Simulation summary

With r²SCAN, we obtain for Mg6AgGa2 in P-62m, #189 (at the lattice parameters of Mg6CuGa2) a computed E_gap of 0.00 eV.
With DSH, we obtain for C14H10N4O4 in P-1, #2 (at p = 1 GPa) a computed E_gap of 6.25 eV.
With HSEsol, we obtain for RhSbS in Pmn21 a computed E_gap of 0.52 eV.
With r²SCAN, we obtain for Sn2MnTe4 in C2/m, #12 (magnetic configuration: parallel) a computed E_gap of 0.00 eV.
With HSE06, we obtain for LiRuO3 in P21/c (remark: doubtful: the k-points may have missed a band edge, or a crossing of bands) a computed E_gap of 2.10 eV.
With HSE06, we obtain for CaAl2Po4 in I422, #97 a computed E_gap of 1.37 eV.
With HSE06, we obtain for HgZn4S2Se3 in R3m, #160 a computed E_gap of 1.84 eV.
Calculations on SrIr2O6 in P-31m (+2.25% uniaxial strain along [0001], other dimensions held) with HSE06 yield a computed E_gap of 0.00 eV.
With PBEsol+D3(BJ), we obtain for ZnO (biaxial ε∥ = +2.4%, (10-10) plane) a computed E_gap of 0.55 eV. Experimentally, unstrained ZnO (P63mc) has a band gap of 3.2 eV (300 K).
Calculations on Nb3PbC in Cmcm with PBEsol yield a computed E_gap of 0.00 eV.
Calculations on GeC in P3m1, #156 (at p = 20 GPa) with GW (G0W0 from PBE) yield a computed E_gap of 2.62 eV.
Calculations on MoIrCuAl5 in P3m1, #156 with TM yield a computed E_gap of 0.00 eV.
Calculations on C13H10N4Te5 in C2, #5 (biaxial ε∥ = +1.5%, (010) plane) with HSE06+D3 yield a computed E_gap of 1.97 eV.
With HSE06, we obtain for GeS in Imm2 a computed E_gap of 0.49 eV. When GeS (orthorhombic layered alpha-GeS, Pnma) is measured, the band gap is 1.69 eV (0 K, optical absorption).
Calculations on hexagonal close-packed Mg (under biaxial strain of +3% in the (0001) plane, other dimensions fixed) with LDA yield a computed E_gap of 0.00 eV. In the lab, unstrained Mg (hex, P63/mmc) shows a band gap of 0 eV (a metal, no gap).
Calculations on Cu4AgAl5 in P4/mmm, #123 (under uniaxial strain of -1.2% in the [110] direction) with r²SCAN+SOC yield a computed E_gap of 0.00 eV.
With TASK, we obtain for HgZn3S4 in P3m1 (+1% biaxial strain in the (0001) plane) a computed E_gap of 2.08 eV.
Calculations on Li2TeCl6 in P-31m (+1.5% uniaxial strain along [1-100]) with r²SCAN+D3(BJ) yield a computed E_gap of 2.90 eV.
Calculations on orpiment (As2S3) (biaxial ε∥ = +1%, (010) plane) with HSE06+D3(BJ) yield a computed E_gap of 2.83 eV. Experimentally, unstrained As2S3 (monoclinic, P21/c) has a band gap of 2.5 eV.
With optB88-vdW, we obtain for AgCuHgSnTe4 in I-4, #82 (under uniaxial strain of -1.5% in the [100] direction) a computed E_gap of 0.00 eV.
With LDA, we obtain for Fe2MnPdNi4 in P4/mmm, #123 a computed E_gap of 0.00 eV.
Calculations on W2Mo2Se3Te5 in Cm with GW (G0W0 from r²SCAN) yield a computed E_gap of 1.25 eV.
With EV93, we obtain for La3NbSb5 in P63/mcm, #193 a computed E_gap of 0.00 eV.
With HSE06, we obtain for Cu4SiGeTe6 in Cm, #8 (under biaxial strain of -2.4% in the (100) plane, other dimensions fixed) a computed E_gap of 0.00 eV.